DFT results

rock salt EuSe (Fm-3m) by r2SCAN+rVV10 → heat of formation -2.4 eV per atom; vs experiment: formation enthalpy = -450.4 kJ/mol, or -2.334 eV/atom (298.15 K, derived from mean atomisation enthalpy, Knudsen effusion mass spectrometry)
B27 FeB by r2SCAN+D3 → elastic stiffness constant C33 475 GPa, elastic stiffness constant C44 198 GPa, elastic stiffness constant C66 203 GPa
L12 YPt3 (Pm-3m) by SCAN → V/N 17 Å³ per atom; vs experiment: volume = 16.84 Å³/atom (diffraction)
defect chalcopyrite HgIn2Te4 by AM05 → a 6.301 Å, cell parameter along the c axis 12.505 Å; vs experiment: a = 6.186, c = 12.37 Å (defect chalcopyrite, 298 K, structure assignment uncertain)
monoclinic Cu2O(SO4) (C2/m) by HSE06+D3 → μ_spin(Cu) 0.75 μB; vs experiment: ordered moment = 0.86 μB (monoclinic dolerophanite, for Cu, 1.5 K, neutron powder diffraction)
CsCl-type TiCo by revPBE+D3 → μ_spin(Ti) 0.01 μB, μ_spin(Co) 0.91 μB
orthorhombic Ba5In4Te4S7 (Imm2) by r2SCANh → V/N 32 Å³ per atom; vs experiment: volume = 31.43 Å³/atom (293 K, diffraction)
CePO4 (P21/c) by PBE0 → theoretical minimum direct band gap 5.47 eV
scheelite-type SrMoO4 by PBE → ε_∞ 3.56
CsSCN (Pnma) by r2SCAN+rVV10 → a 7.885 Å, b-axis length 6.186 Å, cell parameter along the c axis 8.346 Å; vs experiment: a = 7.978, b = 6.332, c = 8.332 Å (diffraction, on the paper's own axes)
rhombohedral LiNbO3 (R3c), r2SCAN-optimized structure by PBEsol (remark: on the structure from r²SCAN) → ε_∞ 5.36; vs experiment: electronic permittivity = 4.5 (single crystal, at 1060 nm, square of refractive index at 1.06 um)
monoclinic NiPS3 (C2/m) by revTPSS (remark: it relaxed far from the starting structure) → a 5.786 Å, b-axis length 10.023 Å, cell parameter along the c axis 8.266 Å, ∠(a, c) 106.12 deg; vs experiment: a = 5.816, b = 10.074, c = 6.621 Å (monoclinic layered, single crystal, 293 K, single-crystal XRD, on the paper's own axes)
monoclinic osmium germanide OsGe2 (C2/m) by HSE06 → V/N 15 Å³ per atom
monoclinic cobalt phosphide CoP2 (P2_1/c), r2SCAN-optimized structure by HISS → theoretical band gap 0.8 eV; vs experiment: band gap = 0.34 eV (powder, temperature dependence of resistivity)
ZrB12 (Fm-3m) by HSE06 → bulk modulus K 246 GPa; vs experiment: bulk modulus = 234 GPa (from elastic constants measured at low temperature)
β-K2SO4-type Tl2SeO4 by r2SCAN+rVV10 → bulk modulus K 33 GPa
rutile ZnF2 (P42/mnm) by optB88-vdW → bulk modulus K 107 GPa; vs experiment: bulk modulus = 105.2 GPa (adiabatic)
ZnCr2O4 (Fd-3m) by HSE06 → theoretical minimum direct band gap 4.59 eV
CuAl2-type Zr2Ni by vdW-DF2 → magnetic moment 0.0 μB per atom
cubic BaF2 (Fm-3m) by r2SCAN+rVV10 → heat of formation -4.2 eV per atom; vs experiment: formation enthalpy = -1208 kJ/mol (298 K)
orthorhombic osmium silicide Os2Si3 (Pbcn) by vdW-DF3-opt2 → V/N 14 Å³ per atom; vs experiment: volume = 13.74 Å³/atom (diffraction)
tetragonal cesium silver telluride CsAg5Te3 (P4_2/mnm) by r2SCAN → V/N 28 Å³ per atom; vs experiment: volume = 27.51 Å³/atom (diffraction)
A15 Mo3Al (Pm-3n), on the r2SCAN structure by RPA → E_coh 5.80 eV per atom
sillenite-type Bi12GeO20 by r2SCAN+D4 → heat of formation -1.4 eV per atom